Simulation summary

Task: estimate the HSE03 result for TaVSn2 (space group I4mm).
Answer: mean atomic volume 21 Å^3/atom

Q: What does r²SCAN give for Ge1 V1 (space group P2_13)?
A: The mean atomic volume is 14 Å^3/atom.

Task: estimate the LDA result for Mo1 Ni4 (space group I4/m).
Answer: mean atomic volume 11 Å^3/atom
Measurements on it find a volume of 11.66 Å³/atom (diffraction).

Q: What does LDA give for Co1 I1 Te1 (space group Pmmn)?
A: The mean atomic volume is 25 Å^3/atom.

Q: What does r²SCANh give for cadmium(II) telluride (space group P4_2/mnm)?
A: The mean atomic volume is 37 Å^3/atom.
As measured, CdTe (F-43m) has a volume of 34.01 Å³/atom (diffraction).

Task: estimate the LDA result for W2Se3Te (space group P3m1) (-3% biaxial strain in the (0001) plane).
Answer: mean atomic volume 20 Å^3/atom

Task: estimate the BEEF-vdW result for Ga2 P1 Sb1 (space group R3m) (uniaxially strained by -2.4% along [0001]).
Answer: mean atomic volume 25 Å^3/atom

Q: What does HSE give for Fr2MnI2Cl4 (space group I4/mmm) (-1% biaxial strain in the (001) plane)?
A: The mean atomic volume is 38 Å^3/atom.

Task: estimate the r²SCAN result for Al2 As2 B1 P1 (space group P3m1) (pressure: 9 GPa).
Answer: mean atomic volume 18 Å^3/atom

Q: What does AM05 give for Hf2 In1 N1 (space group R3m)?
A: The mean atomic volume is 16 Å^3/atom.

Q: What does r²SCAN+D3(BJ) give for zirconium monotelluride (space group P4/nmm) (ε_biax = -2.4% in the (001) plane)?
A: The mean atomic volume is 24 Å^3/atom.
Measurements on unstrained ZrTe (P-6m2) find a volume of 23.68 Å³/atom (diffraction).

Task: estimate the r²SCAN+D3(BJ)-ATM+SOC result for Nb1 Ta1 W2 (space group Immm).
Answer: mean atomic volume 17 Å^3/atom

Task: estimate the mBEEF result for Al2 As1 Ga1 P2 (space group I-4m2) (ε_biax = +3% in the (001) plane).
Answer: mean atomic volume 22 Å^3/atom

Task: estimate the GGA-PBEsol result for Cu4 Hg3 La2 Zn1 (space group C222).
Answer: mean atomic volume 20 Å^3/atom

Q: What does r²SCAN+D3(BJ) give for Cl4 Li1 Mg1 Na1 (space group P2/m)?
A: The mean atomic volume is 21 Å^3/atom.

Task: estimate the r²SCAN result for In1 N5 Sc4 (space group I4/m).
Answer: mean atomic volume 12 Å^3/atom